Simulation summary

Ta$_{2}$Si$_{3}$Te (No. 63) was studied in r2SCAN+rVV10, where its average volume per atom equals 17.9 Å³/atom.
Within r2SCAN+rVV10, HfSe3 (P21/m) is found to have a theoretical minimum direct band gap of 0.82 eV and a theoretical SOC-corrected band gap of 0.41 eV. Measurements on HfSe3 (P21/m) find an optical gap of 1.02 eV (ZrSe3 type, diffuse reflectance spectroscopy).
SrNiF6 (R-3) was studied in r2SCAN+U, where its average volume per atom equals 11.9 Å³/atom. Experiment gives SrNiF6 (R-3m) a volume of 12.02 Å³/atom (diffraction).
MgCdO$_{4}$H$_{4}$ (No. 164) was studied in r2SCAN+rVV10 (remark: or more), where its highest hole effective mass in any crystal direction equals 50 m0.
Within HSE06 hybrid DFT, lead indium niobate (No. 44) is found to have an average volume per atom of 14.3 Å³/atom.
tetragonal YC2 (I4/mmm) was studied in DFT (PBEsol), where its superconducting coherence length in the clean limit equals 351 nm, its λ⟨ω²⟩ equals 1111 meV², its relative spread of the superconducting gap Δ$_{k}$ across the Fermi surface equals 25 %, its λ$_{L}$ (clean limit) equals 35 nm and its electron-phonon-coupling-weighted log-average phonon energy equals 25.5 meV.
Within HSE06 hybrid DFT, CaSnB$_{2}$O$_{6}$ (No. 148) is found to have a theoretical band gap E$_{g}$ of 5.87 eV.
Within r2SCAN+rVV10, Pt$_{3}$Ta (No. 59) (element: Ta) is found to have a V$_{zz}$(Ta) of 10.60 10²¹ V/m², an EFG asymmetry parameter η at Ta of 0.16, a ¹⁸¹Ta quadrupolar coupling constant C$_{Q}$ of 812.79 MHz and a highest ¹⁸¹Ta NQR frequency of 173.73 MHz.
NiLiSb (No. 166) was studied in r2SCAN meta-GGA, where its ΔH$_{f}$ equals -0.42 eV/atom.
SrLaTe2 (P4/nmm) was studied in DFT (PBEsol), where its intrinsic resistivity at 300 K equals 52.5 uOhm cm.
β-sodium disulfide was studied in r2SCAN meta-GGA, where its theoretical minimum direct band gap equals 1.60 eV.
GaCuSi$_{2}$As$_{4}$ (No. 82) was studied in HSE06 with spin-orbit coupling, where its theoretical band gap E$_{g}$ equals 1.09 eV.